Computed values

Crystal & Space group & Case & experiment & Method & Remark & Result \\
\hline
Zr2MnZn & P4/mmm & at 7.5 GPa & - & AM05 & - & density of states within about 0.2 eV of the Fermi level 0.748 states/eV per atom; mean Fermi velocity 3.569 10⁵ m/s \\
BiIrTi$_6$ & Pm$\bar{3}$, cubic & at p = 6 GPa & - & PBEsol+SOC & doubtful: the average over energy may be far from the value at the Fermi level itself, and can even change the other way & density of states within about 0.2 eV of the Fermi level 1.080 states/eV per atom \\
Co$_2$B & I4/mcm, tetragonal & [110] axis strained by +1%, remaining dimensions unchanged & unstrained Co2B (tetragonal CuAl2-type, I4/mcm): ordered moment 0.8 μB (for Co) & DFT-PBEsol & - & density of states within about 0.2 eV of the Fermi level 1.069 states/eV per atom; spin polarisation near the Fermi level -49.82 %; largest spin moment on one atom 0.982 μB; energy relative to the unstrained cell 1.252 meV/atom; uniaxial stress, positive in tension 4.452 GPa \\
Ru$_3$Ge & Fm$\bar{3}$m, cubic & with the lattice vectors of Co$_3$Ge & - & r²SCAN+rVV10 & - & density of states within about 0.2 eV of the Fermi level 1.175 states/eV per atom; mean Fermi velocity 2.410 10⁵ m/s \\
Pd$_2$SmLiP$_2$ & P$\bar{3}$m1, trigonal & - & - & PBEsol+SOC & - & density of states within about 0.2 eV of the Fermi level 1.723 states/eV per atom; largest spin moment on one atom 5.270 μB; largest orbital moment on one atom, in size 1.935 μB \\
Mo$_4$Ti$_5$ & P$\bar{3}$m1, trigonal & under biaxial strain of +2.4% in the (10$\bar{1}$0) plane, other dimensions fixed & - & DFT-r2SCAN & - & density of states within about 0.2 eV of the Fermi level 1.127 states/eV per atom; mean in-plane stress, positive in tension 7.866 GPa \\
Ir$_2$ZrSi & Cmcm, orthorhombic & - & - & DFT-r2SCAN & - & density of states within about 0.2 eV of the Fermi level 0.559 states/eV per atom \\
Mo$_2$S$_3$ & P2$_1$/m, monoclinic & uniaxial strain ∥ [010]: +1% & - & DFT-PBEsol & - & density of states within about 0.2 eV of the Fermi level 0.432 states/eV per atom; energy relative to the unstrained cell 1.025 meV/atom; uniaxial stress, positive in tension 2.165 GPa \\
CoCuAs & F-43m & - & - & WC & - & density of states within about 0.2 eV of the Fermi level 0.892 states/eV per atom; mean Fermi velocity 4.210 10⁵ m/s; shear modulus (Hill average) 26.88 GPa; Young's modulus (Hill average) 75.97 GPa; elastic constant C11 161.4 GPa; elastic constant C12 137.5 GPa \\
TaK$_2$Br$_6$ & Fm$\bar{3}$m, cubic & [110] axis strained by +2.4%, remaining dimensions unchanged & - & DFT-HSE06 & doubtful: the cells may be in different spin or electronic states, so their differences needn't come from the stated change & density of states within about 0.2 eV of the Fermi level 0.533 states/eV per atom; energy relative to the unstrained cell -3.985 meV/atom; uniaxial stress, positive in tension 0.293 GPa \\
PdZr$_3$Hf$_3$Sb$_2$ & P$\bar{6}$2m, hexagonal & - & - & mBEEF & - & density of states within about 0.2 eV of the Fermi level 0.650 states/eV per atom \\
PbSnCdTe3 & Imm2 & - & - & DFT-PBEsol & - & density of states within about 0.2 eV of the Fermi level 0.201 states/eV per atom \\
Al$_3$Cu$_2$ & P$\bar{3}$m1, trigonal & [1$\bar{1}$00] axis strained by +2.4%, remaining dimensions unchanged & - & SCAN & - & density of states within about 0.2 eV of the Fermi level 0.256 states/eV per atom \\
Pb$_2$ZnBa & I4/mmm, tetragonal & uniaxial strain ∥ [110]: +1.5% & - & SOGGA11 & - & density of states within about 0.2 eV of the Fermi level 0.489 states/eV per atom; energy relative to the unstrained cell 0.452 meV/atom; uniaxial stress, positive in tension 0.517 GPa \\
Y$_6$Mg$_2$N & Fm$\bar{3}$m, cubic & -2.4% (001) biaxial strain & - & r²SCAN+SOC & - & density of states within about 0.2 eV of the Fermi level 0.859 states/eV per atom; energy relative to the unstrained cell 10.67 meV/atom; mean in-plane stress, positive in tension -2.633 GPa \\
SnCuU & P6$_3$/mmc, hexagonal & - & - & DFT-PBEsol & - & density of states within about 0.2 eV of the Fermi level 1.341 states/eV per atom; spin polarisation near the Fermi level 38.97 %; largest spin moment on one atom 2.048 μB \\